DFT results

In the lab, In0.25Ga0.75Sb (alloy, F-43m) shows a band gap of 0.5 eV (polycrystal, 300 K, electrical and optical). Within HSE06 hybrid DFT, ordered In₀.₂₅Ga₀.₇₅Sb (P4̄3m) is found to have a calculated minimum direct band gap of 0.53 eV. Within DFT (PBEsol), Sc₂CaO₄ (Fd3̄m) is found to have a calculated minimum direct band gap of 3.99 eV. Within HSE06 hybrid DFT, Al4Ge3O12 (P21212) is found to have a calculated minimum direct band gap of 5.28 eV. K₄PdP₂O₈ (C2/m) was studied in HSE06 hybrid DFT, where its calculated minimum direct band gap equals 4.19 eV, its calculated band-gap energy (incl. SOC) equals 4.15 eV, its crystal density equals 2.93 g/cm³ and its energy above the convex hull of competing phases equals -12 meV per atom. Cr₁₈Si₅O₃₃(CH₃)₅(BO₃) (R3) was studied in r2SCAN+U+rVV10, where its calculated minimum direct band gap equals 3.04 eV. Within HSE06 hybrid DFT, Mg₃Ca₃Te₂O₁₂ (P1) is found to have a calculated minimum direct band gap of 5.33 eV. Within HSE06 hybrid DFT, SnTi₃O₈ (P2) is found to have a calculated minimum direct band gap of 4.20 eV and a calculated band-gap energy (incl. SOC) of 4.04 eV. Mg₃Cs₄H₁₀ (I4/mmm) was studied in HSE06 hybrid DFT, where its calculated minimum direct band gap equals 4.48 eV. Within HSE06 hybrid DFT, Sr₂Ba₂NaSiS₄ (P4̄) is found to have a calculated minimum direct band gap of 2.05 eV and a calculated band-gap energy (incl. SOC) of 1.47 eV. TiRaO₃ (P4mm) was studied in r2SCAN+rVV10, where its calculated minimum direct band gap equals 2.72 eV. Within HSE06 hybrid DFT, SnCu₂CaS₄ (P3₁21) is found to have a calculated minimum direct band gap of 1.79 eV, a calculated band-gap energy (incl. SOC) of 1.78 eV, a crystal density of 3.95 g/cm³ and an energy above the convex hull of competing phases of 55 meV per atom. Rb₂TiO₄H₂ (C2/c) was studied in HSE06 hybrid DFT, where its calculated minimum direct band gap equals 5.49 eV, its calculated band-gap energy (incl. SOC) equals 5.49 eV, its crystal density equals 3.04 g/cm³ and its energy above the convex hull of competing phases equals 20 meV per atom. In₂Mg₁₀O₁₃ (P1̄) was studied in HSE06 hybrid DFT, where its calculated minimum direct band gap equals 5.10 eV. When AlMg2CaN3 (hexagonal layered, split Al site, P63/mmc) is measured, the band gap is 3.54 eV (powder, 300 K, diffuse reflection spectroscopy). AlMg₂CaN₃ (P6₃mc) was studied in HSE06 hybrid DFT, where its calculated minimum direct band gap equals 2.80 eV. In experiments on Cu2S (γ (chalcocite), P21/c), the smallest direct gap is 1.83 eV (film, 300 K, transmission and reflection). Cu₂S (P3̄1c) was studied in r2SCAN meta-GGA, where its calculated minimum direct band gap equals 0.26 eV. ZrPaSrKO₆ (P2₁) was studied in HSE06 hybrid DFT, where its calculated minimum direct band gap equals 5.41 eV and its calculated band-gap energy (incl. SOC) equals 5.11 eV. Within HSE06 hybrid DFT, BeCd₄S₅ (I4̄) is found to have a calculated minimum direct band gap of 2.59 eV, a calculated band-gap energy (incl. SOC) of 2.57 eV, a crystal density of 4.53 g/cm³ and an energy above the convex hull of competing phases of 31 meV per atom. Within HSE06 hybrid DFT, GaSr₂BaNaSbAsTe₂ (P2₁/c) is found to have a calculated minimum direct band gap of 1.65 eV and a calculated band-gap energy (incl. SOC) of 1.49 eV. Within HSE06 hybrid DFT, BiOSe (I4/mmm) is found to have a calculated minimum direct band gap of 1.29 eV. Within HSE06 hybrid DFT, ThCeO₄ (P3̄m1) is found to have a calculated minimum direct band gap of 2.78 eV. Cu₇K₄₀AsO₁₆Se₈ (P1) was studied in HSEsol, where its calculated minimum direct band gap equals 1.32 eV, its calculated band-gap energy (incl. SOC) equals 1.27 eV, its crystal density equals 2.56 g/cm³ and its energy above the convex hull of competing phases equals 26 meV per atom. RbAgRh2S4 (P-3m1) was studied in HSE06 hybrid DFT, where its calculated minimum direct band gap equals 2.38 eV, its calculated band-gap energy (incl. SOC) equals 2.01 eV, its crystal density equals 5.42 g/cm³ and its energy above the convex hull of competing phases equals 16 meV per atom. Within HSE06 hybrid DFT, Ga₂BeSiAs₄ (I4̄) is found to have a calculated minimum direct band gap of 1.82 eV, a calculated band-gap energy (incl. SOC) of 1.57 eV, a crystal density of 4.76 g/cm³ and an energy above the convex hull of competing phases of 6 meV per atom. Y2MgSe4 (Fd-3m) was studied in HSE06 hybrid DFT, where its calculated minimum direct band gap equals 2.18 eV and its calculated band-gap energy (incl. SOC) equals 2.04 eV. Within HSE06 hybrid DFT, Al2SbTe (P-3m1) is found to have a calculated minimum direct band gap of 1.22 eV and a calculated band-gap energy (incl. SOC) of 1.01 eV. Rb2CaF4 (I4/mmm) was studied in HSE06 hybrid DFT, where its calculated minimum direct band gap equals 8.08 eV. Cs3K2Sr2Ta2O8F3 (C2/m) was studied in PBE0, where its calculated minimum direct band gap equals 5.94 eV, its crystal density equals 4.18 g/cm³ and its energy above the convex hull of competing phases equals 20 meV per atom. Within r2SCAN+U+rVV10, Ga₂CuSi₄O₁₂ (P2₁) is found to have a calculated minimum direct band gap of 2.42 eV. Within r2SCANh, Ta₇AuLi₄O₂₂ (R3̄) is found to have a calculated minimum direct band gap of 3.08 eV, a calculated band-gap energy (incl. SOC) of 3.06 eV, a crystal density of 7.64 g/cm³ and an energy above the convex hull of competing phases of 79 meV per atom. GeSiAs (C2/m) was studied in HSE06 hybrid DFT, where its calculated minimum direct band gap equals 1.66 eV. Within HSE06 hybrid DFT, Be₃SrO₄ (P6̄2c) is found to have a calculated minimum direct band gap of 5.73 eV and a calculated band-gap energy (incl. SOC) of 5.71 eV. Cu₂GeO₃ (Cc) was studied in HSE06 hybrid DFT, where its calculated minimum direct band gap equals 1.70 eV and its calculated band-gap energy (incl. SOC) equals 1.54 eV.